Simulation summary

SnRuSr2O6 in C2/m, no. 12 | revPBE | density of electronic states g(E) within roughly 0.2 eV on either side of the Fermi level 0.502 states/eV per atom | spin polarization around the Fermi energy -99.94 % | largest local spin magnetic moment μ_spin 1.292 μ_B
Al3ZnCrLa in Pmma, no. 51 | PBE | formation enthalpy -0.20 eV/atom
In8P3As5 in Pm, no. 6, Pm ordering, 42% unlike pairs | PBEsol | V/N 27.2 Å³/atom
CdZnTe2 in P3m1, +1.6% biaxial strain in the (0001) plane | bond-order (force field) | V/N 31.3 Å³/atom
Sn2Ge2Se3Te in P4/mmm, no. 123, pressurized to 0.5 GPa | r2SCAN | lattice parameter a 5.894 Å | unit-cell parameter c 5.954 Å | ρ 5.999 g/cm³ | mean NN distance 2.947 Å | d_min(Se–first shell) 2.947 Å | d_max from Se to its first coordination shell 2.977 Å
rhombohedral perovskite AlLaO3, (11-20) plane strained biaxially by +3% | HSE06@PBE | computed energy band gap 5.07 eV [measured: unstrained AlLaO3 (R-3c): band gap = 5.6 eV (single crystal, optical measurement)]
zinc-blende AgCl | r2SCAN | relative total energy (Cmcm phase taken as zero) 21.35 meV/atom
ScGe2SbTe5 in P3m1, no. 156 | r2SCAN (remark: doubtful: it includes the strain energy of another functional's geometry) | formation enthalpy -0.43 eV/atom
SnTa3S8 in Imm2, no. 44 | r2SCAN+rVV10 | density of electronic states g(E) within roughly 0.4 eV on either side of the Fermi level 0.465 states/eV per atom
SnLi2Si in P6_3/mmc, no. 194, pressurized to 2 GPa | PW91 | density of electronic states g(E) within roughly 0.2 eV on either side of the Fermi level 0.349 states/eV per atom
RuSr2GeO6 in I4/m, no. 87 | MACE-MPA-0 (machine-learned potential) | V/N 12.1 Å³/atom
Ga5CoHf in P4/mmm, no. 123, in the YCoGa5 lattice | PBE | mean NN distance 2.635 Å | average distance from the Hf site to its 12 nearest neighbors 2.976 Å
Fe4AsPCl2 in P4mm, no. 99, (001) plane strained biaxially by +1% | PBE+D3(BJ) | net spin moment 1.12 μB/atom
GeSi5N8 in R-3m, no. 166 | PET-OMat-S+D3(BJ) (machine-learned potential) | V/N 8.5 Å³/atom
Li2ClF in P4/mmm, no. 123 | PBE+D3(BJ) (remark: doubtful; without LO-TO splitting) | highest optical phonon frequency at Γ 528 cm⁻¹
HfVTi2O8 in Cmm2 | HSEsol | largest local spin magnetic moment μ_spin 0.972 μ_B